BaSrZr2As4 in P-3m1, 2/2 SL by r2SCAN -> density 5.674 g/cm³, mean distance to the nearest neighbour 2.875 Å, lattice constant a 4.061 Å, lattice constant c 28.98 Å, mean distance from Ba to its 6 nearest neighbours 3.234 Å, mean distance from Sr to its 6 nearest neighbours 3.107 Å
CsAuSe in Cmcm by HSE06 -> density 5.891 g/cm³, mean distance to the nearest neighbour 2.849 Å, lattice constant a 7.312 Å, lattice constant b 8.774 Å, lattice constant c 7.185 Å, mean distance from Se to its 2 nearest neighbours 2.433 Å [lab value: a = 7.165, b = 8.625, c = 6.862 Å (diffraction, on the paper's own axes)]
TiNbPt2Si2 in P2_1/c, 2/2 SL by r2SCAN -> density 10.85 g/cm³, mean distance to the nearest neighbour 2.478 Å, lattice constant a 7.640 Å, lattice constant b 7.358 Å, lattice constant c 6.395 Å, β of the conventional cell 90.19 °
SrLu2H8 in P4/mmm by r2SCAN -> density 4.922 g/cm³, mean distance to the nearest neighbour 2.188 Å, lattice constant a 5.088 Å, lattice constant c 5.807 Å, mean distance from Lu to its 8 nearest neighbours 2.160 Å
Cd2HfAlPd4 in P4/mmm, 1/1 SL by r2SCAN -> density 10.78 g/cm³, mean distance to the nearest neighbour 2.760 Å, lattice constant a 4.622 Å, lattice constant c 6.170 Å, mean distance from Hf to its 8 nearest neighbours 2.817 Å, mean distance from Al to its 8 nearest neighbours 2.742 Å
NaAgCu2Zr2S6 in Amm2, 1/1 SL by r2SCAN -> density 4.608 g/cm³, mean distance to the nearest neighbour 2.428 Å, lattice constant a 9.796 Å, lattice constant b 3.684 Å, lattice constant c 12.63 Å, mean distance from Na to its 6 nearest neighbours 2.948 Å
ZnCdS2 in P4/nmm, 2/2 SL by r2SCAN -> density 5.447 g/cm³, mean distance to the nearest neighbour 2.509 Å, lattice constant a 3.758 Å, lattice constant c 10.44 Å, mean distance from Cd to its 6 nearest neighbours 2.685 Å, mean distance from Zn to its 6 nearest neighbours 2.599 Å
TaTiNbMo3 in P2/c, 2/2 SL by r2SCAN -> density 10.23 g/cm³, mean distance to the nearest neighbour 2.725 Å, lattice constant a 6.469 Å, lattice constant b 6.389 Å, lattice constant c 10.17 Å, β of the conventional cell 109.7 °
Pt2Ge2TeSe in P2_1, 4/4 SL by HSE06 -> density 10.59 g/cm³, mean distance to the nearest neighbour 2.512 Å, lattice constant a 6.151 Å, lattice constant b 6.152 Å, lattice constant c 12.30 Å, β of the conventional cell 90.05 °
TbYCuInC in Pmm2, 2/2 SL by PBEsol -> density 7.658 g/cm³, mean distance to the nearest neighbour 2.389 Å, lattice constant a 3.870 Å, lattice constant b 4.958 Å, lattice constant c 9.905 Å, mean distance from Y to its 2 nearest neighbours 2.505 Å
Ni4In3Sn3 in P2/m, 1/1 SL by r2SCAN -> density 8.693 g/cm³, mean distance to the nearest neighbour 2.641 Å, lattice constant a 5.275 Å, lattice constant b 4.415 Å, lattice constant c 7.671 Å, β of the conventional cell 90.07 °
InGaBiAs in Pmm2, 1/1 SL by r2SCAN -> density 6.455 g/cm³, mean distance to the nearest neighbour 2.622 Å, lattice constant a 4.351 Å, lattice constant b 4.409 Å, lattice constant c 6.281 Å, mean distance from In to its 4 nearest neighbours 2.765 Å